- intermetallic Nb$_4$W$_3$(010) surface in Cm, 6.4-Å-thick slab: HSE06 hybrid DFT WF 3.88 eV
- intermetallic V$_4$Rh$_5$(100) surface in I4/mmm, 8.0-Å-thick slab: DFT (PBEsol) E$_{surf}$ 2.84 J/m2
- tantalum ruthenium silicide (TaRuSi) in P2$_1$/m: r2SCAN+SOC DOS near E$_F$ (about ±0.4 eV) 0.582 states/eV per atom
- 4H-SnS$_2$, Li dopant on a Sn site (LiSn), substitution level 1/8: DD-r2SCANH calculated largest eigenvalue gap in the neighborhood of the Fermi level 0.675 eV, total magnetization of the cell 3 μ_B, largest local magnetic moment (spin contribution) 0.326 μ_B [expt.: undoped SnS2 (4-layer polytype, P63mc): band gap 2.22 eV (optical absorption)]
- CaMgAsO$_4$F in C2/c, Bi dopant on a Ca site (BiCa), substitution level 1/4: DFT (PBEsol) ΔE$_{sub}$ 6.39 eV
- Ga$_2$AsSb in P1, Te dopant on an As site (TeAs) (site 2 of 2), substitution level 1/8: r2SCAN+D3(BJ)-ATM (remark: doubtful) ΔE$_{sub}$ 0.87 eV
- Cu3Al4 in R3m, (11-20) surface, 4.1 Å film: r2SCAN meta-GGA (remark: doubtful: the cells may differ in a second way, such as a distortion that only some of them made, so their differences needn't come from the stated change) WF 4.53 eV
- Cu$_2$MnSiS$_4$ in I$\bar{4}$2m, neutral Si monovacancy (VSi), relative to the pure elements, supercell of 32 atoms: r2SCAN meta-GGA ΔE$_f$ 3.87 eV